- lithium nitrate (space group R$\bar{3}$c, No. 167): PBE+D3 calculated band gap 3.10 eV
- scacchite (manganous chloride): r2SCANh calculated band gap 4.19 eV
- anatase TiO2 (space group I41/amd): r2SCAN+D3 calculated band gap 2.52 eV; vs measured: band gap 3.2 eV (anatase, bulk value)
- benitoite (TiBaSi$_3$O$_9$): SCAN calculated band gap 3.71 eV
- cadmium tetraphosphide (space group P2$_1$/c, No. 14), using the r²SCAN-relaxed structure: G0W0 from r2SCAN, plus r2SCAN's shift by spin-orbit coupling calculated band gap 1.05 eV; vs measured: band gap 1.15 eV (monoclinic, polycrystal, thermal gap from electrical measurements, resistivity and Hall constant)
- Ru$_2$Ge$_3$ (space group P$\bar{4}$c2, No. 116): r2SCANh calculated band gap 0.85 eV; vs measured: band gap 0.34 eV (high-temperature, thermal gap)
- sillenite-type Bi$_{12}$GeO$_{20}$, using the r²SCAN-relaxed structure: DD-RSH-CAM with spin-orbit coupling calculated band gap 3.94 eV; vs measured: band gap 3.25 eV (photoconductivity)
- wulfenite (lead molybdenum oxide) (space group I4$_1$/a, No. 88), using the r²SCAN-relaxed structure: r2SCANh calculated band gap 3.66 eV
- barium manganese arsenide (space group I4/mmm, No. 139), using the r²SCAN-relaxed structure: G0W0 from r2SCAN calculated band gap 0.69 eV; vs measured: band gap 0.86 eV (single crystal, infrared transmission)
- BaY2ZnO5 (space group Pnma): r²SCAN calculated band gap 3.67 eV
- BiRbGeS$_4$ (space group P2$_1$/c, No. 14), cell and ions relaxed in r2SCAN+rVV10: evGW0 calculated band gap 3.12 eV; vs measured: BiRbGeS4 (monoclinic): band gap 2.23 eV
- SiP2O7 (space group Pa-3): r2SCAN+rVV10 calculated band gap 6.64 eV
- CaAl4O7 (space group C2/c): r2SCAN0 calculated band gap 7.02 eV
- chromic sulphate (space group R$\bar{3}$, No. 148): HSE06 calculated band gap 4.79 eV
- NaAsS$_2$ (space group P2$_1$/c, No. 14), using the r²SCAN-relaxed structure: LC-ωPBE calculated band gap 6.53 eV; vs measured: band gap 2.23 eV
- Pb$_7$O$_7$BBr$_3$ (space group C2/c, No. 15), using the r²SCAN-relaxed structure: TASK calculated band gap 3.29 eV